First-principles data

PET-OMat-S (machine-learned potential) run on tetragonal Be2P4SiSn (I-4) finished: average volume per atom = 18 Å^3/atom
r2SCAN+rVV10 run on monoclinic ClPo (C2/m), +0.75% isotropic strain within the (001) plane finished: average volume per atom = 31 Å^3/atom
rigid-ion Morse (force field) run on tetragonal BaMgO2 (P4/nmm) finished: average volume per atom = 15 Å^3/atom
DFT (PBEsol) run on CaPd2Sn (R-3m) finished: average volume per atom = 20 Å^3/atom
MACE-MPA-0 (machine-learned potential) run on CoCu2Ag2 (P3m1), at 16 GPa finished: average volume per atom = 14 Å^3/atom
DFT (r2SCAN) run on trigonal AlSc3Zn2 (P-3m1) finished: average volume per atom = 19 Å^3/atom
PET-OMAD-S (machine-learned potential) run on hexagonal Mg2S3Zn (P63/mcm) finished: average volume per atom = 18 Å^3/atom
DFT (PBEsol) run on rhombohedral K2O8PbSe2 (R-3m) finished: average volume per atom = 15 Å^3/atom
DFT (r2SCAN) run on La2Zn3InAl4 (Amm2) finished: average volume per atom = 21 Å^3/atom
PET-MAD-S 1.6 (machine-learned potential) run on orthorhombic Al4CuPtTi2 (Amm2) finished: average volume per atom = 16 Å^3/atom
DFT (r2SCAN) run on rhombohedral Cu3NbS3Se (R3m) finished: average volume per atom = 21 Å^3/atom
SCAN run on tetragonal GaPt2Sc (P4/mmm) finished: average volume per atom = 16 Å^3/atom
PET-OMat-S (machine-learned potential) run on rhombohedral CdO2Sr (R-3m) finished: average volume per atom = 15 Å^3/atom
PET-OMat-S (machine-learned potential) run on triclinic AsIn2PSe6Te2 (P1) finished: average volume per atom = 32 Å^3/atom
PET-OMat-S+D3(BJ) (machine-learned potential) run on Ca4TaSbN6 (C2) finished: average volume per atom = 16 Å^3/atom
PET-MAD-S 1.6+D3(BJ) (machine-learned potential) run on triclinic As4Ca4HgZn3 (P1) finished: average volume per atom = 23 Å^3/atom
HSE12 run on rhombohedral C2LaTa (R-3m) finished: average volume per atom = 14 Å^3/atom
DFT (PBEsol) run on rhombohedral MgO4Zn3 (R-3m) finished: average volume per atom = 10 Å^3/atom
hybrid DFT (HSE06) run on tetragonal HfZn4Zr3 (P4/mmm) finished: average volume per atom = 18 Å^3/atom
DFT (r2SCAN) run on monoclinic B4Nb (C2/m) finished: average volume per atom = 9 Å^3/atom
DFT (r2SCAN) run on tetragonal NiPdTi2 (P4mm) finished: average volume per atom = 15 Å^3/atom
PET-OMat-S (machine-learned potential) run on hexagonal AgLa2NiSb2 (P-6m2) finished: average volume per atom = 26 Å^3/atom
vdW-DF-cx run on monoclinic In2S2Te (Cc) finished: average volume per atom = 29 Å^3/atom
optB88-vdW run on tetragonal B2NRh2Sr (I4/mmm), under 10 GPa finished: average volume per atom = 12 Å^3/atom
DFT (r2SCAN) run on tetragonal Li2O (P42/mnm) finished: average volume per atom = 9 Å^3/atom [experimental value: Li2O (Fm-3m): volume 8.19 Å³/atom (diffraction)]
PET-OMAD-S (machine-learned potential) run on orthorhombic Mg2O3Sr (Immm) finished: average volume per atom = 12 Å^3/atom
DFT (r2SCAN) run on tetragonal Al2Co5La (I4/mmm) finished: average volume per atom = 13 Å^3/atom
SCAN+rVV10 run on MgTiIrAl (F-43m) finished: average volume per atom = 15 Å^3/atom
DFT-LDA run on orthorhombic OSSi (I212121) finished: average volume per atom = 18 Å^3/atom
optB86b-vdW run on rhombohedral Be3Cd2Se7Zn2 (R3m) finished: average volume per atom = 22 Å^3/atom
DFT (r2SCAN) run on monoclinic BrClCs (C2/m) finished: average volume per atom = 42 Å^3/atom
BLYP+D3(BJ) run on monoclinic CaGeO8SiSr3 (C2) finished: average volume per atom = 15 Å^3/atom